DFT results

Q: What does HISS give for the rubidium titanium selenide RbTi5Se8 in C2/m?
A: The electronic DOS in a window of about ±0.4 eV centered on the Fermi energy is 0.291 states/eV per atom.

Q: What does HSE06 hybrid DFT give for a neutral V_Zr center in scandium zirconium indium nitride ScZr2InN in P4/mmm (30-atom cell)?
A: The electronic DOS in a window of about ±0.4 eV centered on the Fermi energy is 0.428 states/eV per atom.

Q: What does HSE06 hybrid DFT give for a neutral Te_Ga center in ordered In0.6Ga0.4Te in C2/m (30-atom cell)?
A: The electronic DOS in a window of about ±0.4 eV centered on the Fermi energy is 0.371 states/eV per atom.

Task: estimate the r2SCAN meta-GGA result for Y2IrNi3 intermetallic in R-3m.
Answer: electronic DOS in a window of about ±0.4 eV centered on the Fermi energy 0.784 states/eV per atom

Q: What does DFT-LDA give for a Bi_Si center in L21 MnFe2Si (1 in 8)?
A: The electronic DOS in a window of about ±0.4 eV centered on the Fermi energy is 0.916 states/eV per atom, the spin polarization near the Fermi level is 69.45 %, the total magnetic moment per cell is 25 Bohr magnetons and the highest spin moment of any atom is 2.480 Bohr magnetons.

Task: estimate the GGA-PBEsol result for a neutral V_La center (14-fold site) in lanthanum iridium phosphide La3Ir4P4 in Immm (33-atom cell).
Answer: electronic DOS in a window of about ±0.4 eV centered on the Fermi energy 0.446 states/eV per atom

Q: What does vdW-DF3-opt1 give for a neutral Al_Pt center in TiPtCuAl intermetallic in F-43m (32-atom cell)?
A: The electronic DOS in a window of about ±0.4 eV centered on the Fermi energy is 0.459 states/eV per atom.

Q: What does HSE06 hybrid DFT give for a neutral La_Al center (6-fold site) in LaY2Cu2Al7 intermetallic in C2/m (36-atom cell)?
A: The electronic DOS in a window of about ±0.4 eV centered on the Fermi energy is 0.351 states/eV per atom.

Q: What does GGA-PBEsol give for Pt substituting for Pd in Co5Pd in P-3m1 (12.5% Pt)?
A: The electronic DOS in a window of about ±0.4 eV centered on the Fermi energy is 0.987 states/eV per atom, the spin polarization near the Fermi level is -48.85 %, the total magnetic moment per cell is 67.44 Bohr magnetons and the highest spin moment of any atom is 1.830 Bohr magnetons.

Task: estimate the r2SCAN meta-GGA result for LTO La2NiO4.
Answer: electronic DOS in a window of about ±0.4 eV centered on the Fermi energy 0.215 states/eV per atom, spin polarization near the Fermi level -66.99 % and highest spin moment of any atom 1.497 Bohr magnetons
In experiments on La2NiO4 (Cmce), the ordered moment is 1.7 μB (for Ni, roughly, by neutron diffraction).

Q: What does r2SCAN+D3(BJ) give for a Nb_Hf center (site 2 of 3) in hafnium zirconium tantalum sulfide Hf3ZrTaS10 in P3m1 (1 in 9)?
A: The electronic DOS in a window of about ±0.4 eV centered on the Fermi energy is 0.293 states/eV per atom.

Task: estimate the r2SCAN+SOC result for Nb3WMo4 in P4/mmm.
Answer: electronic DOS in a window of about ±0.4 eV centered on the Fermi energy 0.556 states/eV per atom

Task: estimate the r2SCAN+SOC result for Ca2Ag2Al3 intermetallic in C2/m.
Answer: electronic DOS in a window of about ±0.4 eV centered on the Fermi energy 0.451 states/eV per atom

Q: What does SG4 give for Br substituting for Te (5-fold site) in Sc3Te4 in Cmmm (1 in 16)?
A: The electronic DOS in a window of about ±0.4 eV centered on the Fermi energy is 0.452 states/eV per atom.

Q: What does r2SCAN+SOC give for a neutral Ga vacancy (site 2 of 2) in ZnGa3Al12 in P4/mmm (32-atom cell)?
A: The electronic DOS in a window of about ±0.4 eV centered on the Fermi energy is 0.382 states/eV per atom.

Q: What does rVV10 give for ZrTiSe4 in P2/m?
A: The electronic DOS in a window of about ±0.4 eV centered on the Fermi energy is 0.313 states/eV per atom.

Task: estimate the HSE06 hybrid DFT result for MnNi3Zn2 intermetallic in P-3m1.
Answer: electronic DOS in a window of about ±0.4 eV centered on the Fermi energy 0.203 states/eV per atom, spin polarization near the Fermi level 15.05 % and highest spin moment of any atom 3.968 Bohr magnetons

Task: estimate the HSE06 hybrid DFT result for a neutral N_i center in MgRhCu2 intermetallic in P4/mmm (32-atom cell).
Answer: electronic DOS in a window of about ±0.4 eV centered on the Fermi energy 0.250 states/eV per atom

Task: estimate the vdW-DF-cx result for Sr9LaPd4In2 intermetallic in P1 (middle pair).
Answer: electronic DOS in a window of about ±0.4 eV centered on the Fermi energy 0.635 states/eV per atom

Task: estimate the GGA-PBEsol result for a neutral He interstitial in Ta4NbMo3 in Pmmm (32-atom cell).
Answer: electronic DOS in a window of about ±0.4 eV centered on the Fermi energy 0.823 states/eV per atom

Q: What does HSEsol give for Sn substituting for Al in Ag5Al in Cm (1 in 6)?
A: The electronic DOS in a window of about ±0.4 eV centered on the Fermi energy is 0.223 states/eV per atom.

Q: What does GGA-PBEsol give for a neutral La_i center in La2Pt3Zn2 intermetallic in P2_1/m (28-atom cell)?
A: The electronic DOS in a window of about ±0.4 eV centered on the Fermi energy is 0.534 states/eV per atom.

Task: estimate the GGA-PBEsol result for neutral vanadium on the Ge site in Ti2VSi2Ge in Cmmm (36-atom cell).
Answer: electronic DOS in a window of about ±0.4 eV centered on the Fermi energy 0.757 states/eV per atom

Q: What does r2SCAN+SOC give for Y5IrZn4 intermetallic in P4/mmm?
A: The electronic DOS in a window of about ±0.4 eV centered on the Fermi energy is 0.668 states/eV per atom.